| formula | symmetry | system | theory | remark | result | experimental value |
|---|---|---|---|---|---|---|
| monoclinic lanthanum niobate (1 1 0) | P21/c, No. 14 | - | r2SCAN+rVV10 | - | surface energy σ 0.86 J/m^2 | - |
| cubic SrPtSi | P213, No. 198 | - | r2SCAN+rVV10 | - | compression modulus 90 GPa | - |
| Ag4MgAl3O8 | R-3m | - | r2SCAN | - | enthalpy of formation -2.00 eV/atom | - |
| monoclinic CaCo3As8O16 | P2/m, No. 10 | - | r2SCAN+U | - | net magnetic moment μ 0.11 μ_B/atom | - |
| trigonal Ni2In2Al (01-12) | P-3m1, No. 164 | non-spin-polarized | PBEsol | - | work function φ 4.68 eV | - |
| trigonal YCuSeS | P3m1, No. 156 | - | DD-r2SCANH with spin-orbit coupling | - | difference between the lowest direct and fundamental band gaps (E_dir − E_g) in DD-r2SCANH 0.62 eV | - |
| Gd12CuIn3O24 | R-3 | - | r2SCAN | - | calculated energy band gap 1.52 eV | - |
| monoclinic NaCa4GaAs2Te3 | P21/c, No. 14 | - | r2SCAN+rVV10 | - | enthalpy of formation -1.42 eV/atom | - |
| monoclinic OsTe16S7O56 | Pm, No. 6 | - | HSE06 | - | calculated energy band gap 2.25 eV | - |
| tetragonal CsCdAs | P4/nmm, No. 129 | - | DD-RSH-CAM with spin-orbit coupling | - | calculated E_g^dir − E_g (DD-RSH-CAM) 0.09 eV | - |
| α-aluminum fluoride | R-3c, No. 167 | - | evGW0 from r2SCAN | - | minimum direct band gap (evGW0) 14.30 eV | band gap 11.0 eV (approximate value) |
| tetragonal SrCoSi | P4/nmm, No. 129 | - | PBEsol | - | compression modulus 41 GPa | - |
| tetragonal Mo2OsAs7 | I4/mmm, No. 139 | - | r2SCAN+rVV10 | - | net magnetic moment μ 0.00 μ_B/atom | - |
| tetragonal Sc5Co4Ni4Si2 | I41/a, No. 88 | - | r2SCAN | - | cell volume per atom 13.7 A^3/atom | - |
| RbK6Mo3O13 | P-1 | - | r2SCAN+U | - | compression modulus 24 GPa | - |
| tetragonal iron rhodium | P4/nmm, No. 129 | - | r2SCAN | - | cell volume per atom 13.3 A^3/atom | FeRh (Pm-3m): volume 13.41 Å³/atom (diffraction) |
| CaLaYO4 | Pnma | - | r2SCAN | - | cell volume per atom 14.6 A^3/atom | - |
| sodalite-type Mg4P6N12S | - | - | r2SCAN | - | mass per unit volume 2.83 g cm⁻³; energy relative to competing phases -99 meV per atom; cohesive energy of the solid 4.82 eV/atom | - |
| tetragonal KZr2OTe2 | P4/mmm, No. 123 | - | r2SCAN+rVV10 | - | mass per unit volume 5.21 g cm⁻³; energy relative to competing phases 59 meV per atom; cohesive energy of the solid 5.19 eV/atom; density of states at the Fermi level 0.26 per eV per atom | - |
| monoclinic Ti3Re23Si3 | Cm, No. 8 | element: Si | r2SCAN | - | E_surf for the lowest-energy termination of the most easily formed face 2.32 J/m^2; Φ (lowest-energy face, lowest-energy termination) 4.60 eV; Si fraction of the lowest-energy surface in top view 67 % | - |
| BiW2S4Cl3 | P312 | (10-13) surface | r2SCAN | may be polar | surface energy σ 0.45 J/m^2 | - |
| tetragonal CsBa3(CN2)(N3)F4 | P-421m, No. 113 | - | r2SCAN+rVV10 | - | mass per unit volume 4.44 g cm⁻³; energy relative to competing phases 12 meV per atom; cohesive energy of the solid 5.20 eV/atom | - |
| orthorhombic AcInGe | Cmcm, No. 63 | - | r2SCAN | - | mass per unit volume 7.58 g cm⁻³; cohesive energy of the solid 3.85 eV/atom; density of states at the Fermi level 0.567 per eV per atom | - |
| Hf4O7(CO3) | P21 | - | r2SCAN | - | enthalpy of formation -3.21 eV/atom | - |
| Hf2MnAl3 | R-3m | - | r2SCAN, from the Fermi surface | - | mean plasma frequency 2.24 eV | - |
| orthorhombic ordered Ga0.5Al0.5N | Pmc21, No. 26 | - | r2SCAN+rVV10 | - | G-modulus 122 GPa; Young's modulus E 306 GPa | - |
| orthorhombic AgCuVO4 | Pnma, No. 62 | - | r2SCAN | - | cell volume per atom 11.9 A^3/atom | - |
| rhombohedral Lu15IrO24 | R-3, No. 148 | - | HSE06 | - | calculated energy band gap 3.55 eV | - |
| monoclinic Ir6BeGa4Al | P21, No. 4 | - | r2SCAN | - | net magnetic moment μ 0.00 μ_B/atom | - |
| triclinic Ba11BiCu6W6O36 | P1, No. 1 | - | r2SCAN+U | - | enthalpy of formation -2.38 eV/atom | - |
| cubic Ir2FeAl (3 3 1) | Fm-3m, No. 225 | - | r2SCAN | - | work function φ 4.94 eV | - |
| monoclinic VAl4 | Cm, No. 8 | - | r2SCAN | - | cell volume per atom 15.5 A^3/atom | - |